First-principles data

## SrMgBr4 (R-3m)
HSE06@PBE results
calculated bandgap: 3.69 eV

## AlInScN3 (P3m1, #156), on the lattice of ScInGaN3
DFT-PBEsol results
lowest zone-center optical phonon frequency (negative if imaginary): 123.7 cm^-1
mean high-frequency relative permittivity: 8.415
n_avg (long-wavelength limit, mean over directions): 2.901
signed birefringence (nε − nω): -0.014

## CuTi3 (Pm-3n, #223)
PET-OMat-S (machine-learned potential) results
Voigt–Reuss–Hill shear modulus: 61.48 GPa
Hill-averaged Young's modulus: 156.5 GPa
elastic modulus C11: 226.1 GPa
elastic modulus C12: 59.07 GPa
elastic modulus C44: 50.00 GPa
polycrystalline Poisson's ratio ν (Hill average): 0.273

## ω-Ta (P6/mmm)
PBE+SOC results
electronic DOS in a window of about ±0.2 eV centered on the Fermi energy: 1.063 states/eV per atom
Fermi velocity averaged over the Fermi surface: 4.151 10⁵ m/s

## fluorite-type Al2Cu (Fm-3m)
EAM (force field) results
volume: 17.0 Å³/atom
experimental value: Al2Cu (I4/mcm): volume 14.96 Å³/atom (diffraction)

## ordered Mg0.5Zn0.5O (R3m, #160)
DFT-PBEsol results
electron effective mass m*: 0.24 m_0

## ordered Sn0.25Si0.75C (P-43m, #215)
DFT-PBEsol results
elastic modulus C44: 189.8 GPa
polycrystalline Poisson's ratio ν (Hill average): 0.188
Vickers hardness HV from an empirical formula: 22.33 GPa
polycrystalline longitudinal sound velocity: 9.320 km/s
polycrystalline transverse sound velocity: 5.777 km/s
θD from the mean sound velocity: 834.0 K

## CdPtLi2 (F-43m, #216)
PET-OMAD-S (machine-learned potential) results
remark: without LO-TO splitting
highest optical phonon frequency at Γ: 360 cm^-1